TASK gives HfPt₂Si₂ (I4/mmm) a calculated band gap of 0.0 eV.
HSE06 predicts that Al(Ga) in Pt₂AgGa (P4/mmm) (1 in every 8 substituted) has an electronic density of states near the Fermi level (within about 0.4 eV) of 0.204 states/eV per atom.
r2SCAN predicts that V(Bi)[0] (next to 6 Cu) in AuCu₅Sn₄Bi₂ (P3m1) (calculated in a cell of 36 atoms) has an electronic density of states near the Fermi level (within about 0.4 eV) of 0.369 states/eV per atom.
BEEF-vdW predicts that Ag₄Al₃ (Cm) has an electronic density of states near the Fermi level (within about 0.4 eV) of 0.291 states/eV per atom.
DD-RSH-CAM gives LiNaPb2Br6 (R3) a calculated band gap of 4.7 eV.
PET-OMat-S (machine-learned potential) predicts that ordered Bi₃Sb₂Se₀.₅S₀.₅ (C2/m) has a bulk modulus of 55 GPa.
PBEsol gives La(Al)[0] in LaGa₃Al (I4mm) (calculated in a cell of 25 atoms) an electronic density of states near the Fermi level (within about 0.4 eV) of 0.473 states/eV per atom.
r2SCAN gives Te substituting for Bi (site 3 of 3) in Y4SbBi3 (P2/c) (8.33% Te) (remark: doubtful) an electronic density of states near the Fermi level (within about 0.4 eV) of 0.168 states/eV per atom.
r2SCAN gives CsClF₂ (R3̄m) a lattice parameter along the a axis of 5.012 Å and a length of lattice vector c of 16.39 Å.
PBEsol+U gives CmO (Fm3̄m) (remark: not the ground state) a cell volume per atom of 15 Å³/atom.
HISS predicts that Mn₃CdGe₂ (P6/mmm) has an electronic density of states near the Fermi level (within about 0.4 eV) of 0.481 states/eV per atom, a spin polarisation in the vicinity of the Fermi level of -34.69 % and a largest on-site spin moment of 4.225 μ_B.
LDA predicts that Sn(As) in ordered InP₀.₇₅As₀.₂₅ (Pmm2) (1 in every 4 substituted) has a ΔE_sub of 1.4 eV.
PBEsol predicts that the Mg₃La₄Sc (110) surface (P4/mmm) (film 11.0 angstroms in thickness) has an electronic density of states near the Fermi level (within about 0.2 eV) of 1.367 states/eV per atom.
PET-OMat-S+D3(BJ) (machine-learned potential) gives WMo₂S₃Te₃ (Cm) a heat of formation of -0.6 eV/atom.
r2SCAN predicts that V(F)[0] in Na₃MoO₃F₃ (R3) (calculated in a cell of 30 atoms) (remark: doubtful: the result may have an error that comes from the set-up or the analysis) has a largest on-site spin moment of 0.346 μ_B.
Stillinger-Weber (force field) predicts that CdSe (P42/mnm) has a cell volume per atom of 30 Å³/atom. Experiment gives CdSe (P63mc) a volume of 28.05 Å³/atom (diffraction).
PET-OMat-S (machine-learned potential) gives Y₄Zn₄AlPb (P4/m) a Voigt–Reuss–Hill shear modulus of 32.77 GPa, a VRH Young's modulus of 83.59 GPa, a maximum zone-centre vibrational frequency of the computational cell of 219.3 cm-1, an alloy formation enthalpy from the P4/mbm parent compounds Y₂Zn₂Pb and Y₂Zn₂Al of -7.772 meV/atom, a Poisson's ratio (Voigt–Reuss–Hill average) of 0.276 and a longitudinal acoustic velocity (polycrystalline average) of 4.117 km s⁻¹.
PBE0 gives a neutral O vacancy in NbOBrI2 (C2) (30-atom cell) a calculated gap between the highest occupied and lowest unoccupied levels of 1.289 eV and a net spin magnetisation per cell of 2 μ_B.
r2SCAN+rVV10 gives the Mn₃P (001) surface (Cmcm) (film 5.2 angstroms in thickness) (remark: not the ground state; doubtful: it includes the strain energy of another functional's geometry) a surface energy σ of 1.5 J m⁻².
r2SCAN+rVV10 predicts that Ti₂Co₂In (P4/mbm) (remark: doubtful: it includes the strain energy of another functional's geometry) has a heat of formation of -0.3 eV/atom.
HSE06 gives Sc(Ti) in ordered Hf₀.₅Ti₀.₅Zn (P4/mmm) (1 in every 8 substituted) a calculated gap between the highest occupied and lowest unoccupied levels of 0.000 eV.
PBEsol gives La6As2P3Se (P-1) an electronic density of states near the Fermi level (within about 0.4 eV) of 0.231 states/eV per atom.
WC gives the Pd₄Au₃Al (100) surface (I4/mmm) (film 8.2 angstroms in thickness) (remark: doubtful: it includes the strain energy of another functional's geometry) a surface energy σ of 1.7 J m⁻².
r2SCAN predicts that Pd(Bi)[0] in Bi₂Pd (Fm3̄m) (calculated in a cell of 24 atoms) has an electronic density of states near the Fermi level (within about 0.4 eV) of 0.458 states/eV per atom.